{"compound": "Ga3Cu4ScO8", "space_group": "P2/m, monoclinic", "system": "V_{O}^{×} center (site 2 of 4), 32-atom cell, from the pure elements", "method": "HSE", "remark": "doubtful: it includes the strain energy of another functional's geometry", "E_form [eV]": 4.9}
{"compound": "AuAsTe", "space_group": "Pnma, orthorhombic", "method": "SevenNet-l3i5 (machine-learned potential)", "minimum optical phonon frequency ω_min at the Γ point (imaginary modes negative) [cm⁻¹]": 16.13}
{"compound": "SnAl2IBr5", "space_group": "P1, triclinic", "method": "HSE06+D3", "mixing energy relative to Al2SnI6 and Al2SnBr6 in the R3 structure [meV atom⁻¹]": 0.495}
{"compound": "purple plague (gold dialuminide)", "space_group": "Fm-3m, cubic", "system": "Sc_{Au} center, 1 in 16", "method": "GGA-PBEsol", "remark": "doubtful", "ΔE_sub [eV]": 2.5}
{"compound": "Zn2Cu2Ca3P4", "space_group": "P-3m1, trigonal", "system": "V_{Ca}^{×} center (next to 6 Cu and 6 P), 33-atom cell, from the pure elements", "method": "HSE", "remark": "doubtful: it includes the strain energy of another functional's geometry", "E_form [eV]": 4.0}
{"compound": "PtCo7", "space_group": "Fm-3m, cubic", "method": "WC", "density of states within about 0.4 eV of the Fermi energy [states/eV per atom]": 1.190, "spin polarization near the Fermi level [%]": -63.37, "maximum site-projected spin moment [Bohr magnetons]": 1.784}
{"compound": "oP10-iron tetraboride", "system": "Cu_{Fe} center, 1 in 8", "method": "rev-vdW-DF2", "remark": "doubtful: it includes the strain energy of another functional's geometry", "ΔE_sub [eV]": 3.2}
{"compound": "ordered Sn0.75Ge0.25Se", "space_group": "Pm, monoclinic", "method": "r2SCAN+rVV10", "theoretical largest E_g near the Fermi energy [eV]": 0.836, "theoretical gap between the highest occupied and lowest unoccupied levels [eV]": 0.836}
{"compound": "MnGdGe2O7", "space_group": "Cmme, orthorhombic", "system": "F_{O} center (next to 2 Ge), 1 in 28", "method": "HSE", "theoretical largest E_g near the Fermi energy [eV]": 2.636, "theoretical gap between the highest occupied and lowest unoccupied levels [eV]": 0.236, "total spin moment per cell [Bohr magnetons]": 45, "maximum site-projected spin moment [Bohr magnetons]": 6.938}
{"compound": "AgCaP", "space_group": "P-62m, hexagonal", "method": "MACE-MPA-0+D3(BJ) (machine-learned potential)", "maximum zone-centre vibrational frequency of the computational cell [cm⁻¹]": 265.5}
{"compound": "Ga4CdO7", "space_group": "C2/c, monoclinic", "system": "V_{Ga}^{×} center (site 2 of 2), 24-atom cell", "method": "evGW0@r2SCAN", "theoretical largest E_g near the Fermi energy [eV]": 3.041, "theoretical gap between the highest occupied and lowest unoccupied levels [eV]": 3.041}
{"compound": "OsCsNO3", "space_group": "Pnma, orthorhombic", "system": "(010) face, 3.6 Å film", "method": "HSE", "theoretical lowest direct band-gap energy E_dir [eV]": 4.699}
{"compound": "SrMg2Rh", "space_group": "R3m", "system": "(11-20) surface, 9.2 Å film", "method": "r2SCAN+SOC", "vacuum work function [eV]": 3.2}
{"compound": "Li2BrI", "space_group": "Cm", "method": "PET-OMat-S+D3(BJ) (machine-learned potential)", "minimum optical phonon frequency ω_min at the Γ point (imaginary modes negative) [cm⁻¹]": 33.26}
{"compound": "Sn2Zn2Sr", "space_group": "P21/m, monoclinic", "system": "(100) face, 18.7 Å film", "method": "r²SCAN", "surface energy per unit area [J/m2]": 0.6}
{"compound": "In4Sc4Y5", "space_group": "P-1, triclinic", "system": "Ti_{Sc} center, 1 in 8", "method": "r²SCAN", "density of states within about 0.4 eV of the Fermi energy [states/eV per atom]": 0.948}
{"compound": "AlGa2B5N8", "space_group": "Pm, monoclinic", "system": "Li_{i}^{×} center, 32-atom cell, from the pure elements", "method": "BEEF-vdW", "remark": "doubtful: it includes the strain energy of another functional's geometry", "E_form [eV]": 3.3}
{"compound": "Ni2Co5Fe", "space_group": "I4/mmm, tetragonal", "system": "(100) face, 8.7 Å film", "method": "GGA-PBEsol", "density of states within about 0.2 eV of the Fermi energy [states/eV per atom]": 1.259, "spin polarization near the Fermi level [%]": -70.93, "maximum site-projected spin moment [Bohr magnetons]": 2.870}
{"compound": "BiIn5", "space_group": "R32, rhombohedral", "system": "In_{Bi}^{×} center, 24-atom cell", "method": "GGA-PBEsol", "average nearest-neighbor outward relaxation at the defect site [Å]": -0.032, "maximum host-atom displacement Δr_max [Å]": 0.058}
{"compound": "Ti5C4N", "space_group": "R-3m, rhombohedral", "system": "O_{N} center, 1 in 4", "method": "r²SCAN", "cell parameter a [Å]": 3.052, "cell length c [Å]": 37.29, "average nearest-neighbor distance at the 6-coordinate dopant site [Å]": 2.212, "relative change in volume per atom [%]": 0.218}
{"compound": "Ag2GeS3", "space_group": "Imm2, orthorhombic", "method": "HSE", "theoretical E_g [eV]": 0.9, "experiment": "Ag2GeS3 (Cmc21): optical gap = 2.04 eV (extrapolated as for an indirect gap, at an unstated temperature, by diffuse reflectance, on a polycrystalline sample)"}
{"compound": "Pt9YMg2", "space_group": "P4/mmm, tetragonal", "system": "In_{Mg} center, 1 in 4", "method": "r²SCAN", "cell parameter a [Å]": 4.014, "cell length c [Å]": 11.93, "average nearest-neighbor distance at the 12-coordinate dopant site [Å]": 2.824, "relative change in volume per atom [%]": 1.079}
{"compound": "Ta2W4CN5", "space_group": "P3m1", "system": "neutral N vacancy (site 5 of 5), 48-atom cell", "method": "GGA-PBEsol", "density of states within about 0.4 eV of the Fermi energy [states/eV per atom]": 0.380}
{"compound": "ZrTaIr2", "space_group": "P4/mmm", "system": "neutral Ir vacancy, 32-atom cell, from the pure elements", "method": "PET-OMAD-S (machine-learned potential)", "E_form [eV]": 2.8}
{"compound": "titanium disulphide (TiS2)", "space_group": "R3m, rhombohedral", "system": "nanosheet, 3 layers", "method": "r2SCAN+D3(BJ)", "remark": "doubtful", "conduction band minimum below the vacuum level [eV]": 6.0}
{"compound": "Pd7Cu2", "space_group": "C2/m", "method": "HSE", "volume per atom [Å^3/atom]": 14}
{"compound": "Ni3PdLaB", "space_group": "P6/mmm, hexagonal", "system": "V_{La}^{×} center (6-fold site), 36-atom cell, from the pure elements", "method": "PET-MAD-S 1.6 (machine-learned potential)", "E_form [eV]": 3.0}
{"compound": "W2S3Te", "space_group": "C2/m", "system": "sheet, 4 layers", "method": "r2SCAN+D3(BJ)", "cleavage energy E_cl [J/m2]": 0.5}
{"compound": "NiMoAs", "space_group": "P-62m, hexagonal", "system": "(10-10) face, 5.2 Å film", "method": "HSE", "remark": "doubtful: it includes the strain energy of another functional's geometry", "surface energy per unit area [J/m2]": 2.0}
{"compound": "La2Pt2In", "space_group": "P4/mbm", "system": "(100) surface, 7.8 Å film", "method": "MS0", "vacuum work function [eV]": 2.6}
{"compound": "Ga3La3Ge", "space_group": "Imm2, orthorhombic", "method": "SevenNet-0 (machine-learned potential)", "remark": "without LO-TO splitting", "ω_max(Γ) [cm⁻¹]": 201}
{"compound": "B8 magnesium telluride", "system": "Cl_{Te} center, 1 in 36", "method": "r²SCAN", "ΔE_sub [eV]": -0.1}